Calculated properties

Q: What does DFT-HSE06 give for chromium(II) fluoride (space group P21/c, no. 14)?
A: The heat of formation is -2.80 eV per atom.
In experiments on it, the formation enthalpy is -762 kJ/mol (298 K).

Task: estimate the DFT-r2SCAN result for hexagonal manganese telluride.
Answer: cell volume per atom 24.5 Å3/atom
In experiments on it, the volume is 25.70 Å³/atom (300 K, diffraction).

Q: What does DFT-r2SCAN give for Li2Ni9Ga6Ge2 (space group R-3m, no. 166)?
A: The electrical resistivity of a square nanowire 8 nm wide at room temperature (r2SCAN) is 12.2 uOhm cm.

Q: What does Boltzmann transport at a constant relaxation time (r2SCAN's bands fitted to HSE06's, with spin-orbit coupling) give for KGa5Te8 (space group P2, no. 3) (temperature: 600, bands: hse06, doping: 19)?
A: The CRTA Seebeck coefficient α at 600 K for 10¹⁹ cm⁻³ electron doping is -259 μV/K, the m*_cond (10¹⁹ electrons/cm³, 600 K) is 0.30 mₑ, the n-type complexity factor Nv*K* at 600 K and n = 10¹⁹ cm⁻³ is 1.3, the peak thermoelectric power factor (PF) for electrons at 600 K with a constant relaxation time of 10 fs is 28.8 μW/(cm K²), the doping-optimised n-type power factor along the most favourable axis at 600 K for a 10 fs scattering time is 44.8 μW/(cm K²) and the peak σS² along the most favorable axis relative to σS² along the least favorable axis at equal n-type doping (600 K) is 187.9.

Q: What does r2SCAN+rVV10 give for Ru2VIn (space group Fm-3m, no. 225) (temperature: 300) (remark: without scattering by electrons)?
A: The lattice thermal conductivity along the most conductive direction at room temperature (BTE, r2SCAN) is 12.20 W/(m·K), the κL (avg., isotopically pure, 300 K, r2SCAN-BTE) is 12.64 W/(m·K), the κL along a at room temperature (BTE, r2SCAN) is 12.20 W/(m·K), the phonon thermal conductivity along b at room temperature from r²SCAN Boltzmann transport calculations is 12.20 W/(m·K) and the c-axis phonon thermal conductivity κph at room temperature (Boltzmann transport equation, r²SCAN meta-GGA) is 12.20 W/(m·K).

Task: estimate the DFT-r2SCAN result for In2GaO4 (space group Fd-3m, no. 227).
Answer: photon-energy span of the optically clear window above the lowest-lying plasmon mode 0.19 eV, width of the spectral range with hyperbolic behavior 0.00 eV, CIELAB chroma C*ab 21, L* 34, a* (CIE 1976 L*a*b*) 12 and CIE b* 17

Task: estimate the DFT-r2SCAN result for the (2-1-12) surface of LaAlTeO6 (space group P312).
Answer: E_surf 1.22 J/m^2

Task: estimate the DFT-r2SCAN result for SrCuTeF (space group P4/nmm, no. 129).
Answer: calculated Eg 1.84 eV